Simulation summary

Ba2AlNbO6 [Pmc21], (012) surface | r2SCAN (remark: perhaps lowered by a distortion) | surface energy: 0.81 J/m²
Mg7Zn8AlOF31 [Cmm2] | r2SCAN+rVV10 | calculated band gap: 3.62 eV
W7Ge [P4/nmm] | r2SCAN | bulk modulus: 291 GPa
indium monosulfide [Cm], no spin | r2SCAN+rVV10 | volume: 26.9 Å³ per atom [expt.: InS (Pnnm): volume 23.29 Å³/atom (diffraction)]
BiF3 [Pnma], (001) surface | r2SCAN | surface energy: 0.45 J/m²
titanium(IV) nitrate [P21/c], S at the N position (SN) | the study of a defect in HSE06 (with r2SCAN+rVV10's lattice and size correction) | defect's acceptor level by HSE06, above the valence-band top: 4.69 eV | defect's deepest level by HSE06, from the nearer band edge: 1.67 eV | dopant donor level below the conduction-band bottom, by HSE06: 3.06 eV
K2Pb2Te3 [I213] | r2SCAN+rVV10 | formation energy: -0.79 eV per atom
La4Cu4O4SeS3 [P4mm] | HSE06 | calculated band gap: 2.85 eV
Cu3Sc5In2S10 [P2/m] | r2SCAN+rVV10 | formation energy: -1.51 eV per atom
C4H4I2 [P-1] | derived from HSE06, and from the study of self-trapping (r2SCAN+rVV10, with the carrier's self-interaction removed), with any spin-orbit correction | calculated band gap, with any spin-orbit shift, less the depth of the self-trapped hole's level: 3.25 eV
Na6CrO4(O2)2 [Pmn21] | r2SCAN | net magnetic moment: 0.00 μB per atom
BiRh3Te2 [Cmcm] | r2SCAN+rVV10 | density: 10.68 g/cm³ | energy above competing phases: 47 meV/atom | cohesive energy: 4.48 eV/atom | states at Fermi level: 0.56 per eV per atom
Pd2CuAl3 [P-3m1] | r2SCAN | formation energy: -0.69 eV per atom
Bi12AuTa3O28 [P1] | HSE06 | volume: 15.0 Å³ per atom
lithium tungstate [I-4] | HSE06 | calculated least direct gap: 6.66 eV | calculated band gap with spin-orbit coupling: 6.51 eV [expt.: Li2WO4 (R-3): optical gap 3.5 eV (indirect allowed Tauc fit, UV-Vis Kubelka-Munk Tauc plot)]
AgScHfSe4 [P4122] | HSE06 | calculated least direct gap: 1.31 eV | calculated band gap with spin-orbit coupling: 1.18 eV | density: 6.07 g/cm³ | energy above competing phases: -8 meV/atom